Calculated properties

HSE06 hybrid DFT gives tetragonal NaLiRaSnSe4 (I-4, No. 82) (-2.4% biaxial strain in the (001) plane) an a-axis length of 7.196 Å, a unit cell dimension c of 8.904 Å, a mass per unit volume of 4.974 g/cc, an average nearest-neighbour interatomic distance of 2.673 Å, a smallest first-neighbour distance of radium of 3.390 Å and a longest Ra bond length in the first coordination shell of 3.615 Å.

r2SCAN+rVV10 gives triclinic C9Fe3O9Te2 (P-1, No. 2) (at 1.5 GPa) an a-axis length of 6.561 Å, a b lattice parameter of 8.986 Å, a unit cell dimension c of 12.57 Å, a mass per unit volume of 3.284 g/cc, an average nearest-neighbour interatomic distance of 1.342 Å and a smallest first-neighbour distance of iron of 1.725 Å. When C9Fe3O9Te2 (P-1) is measured, a = 6.947 Å (crystal structure determination, on the paper's own axes).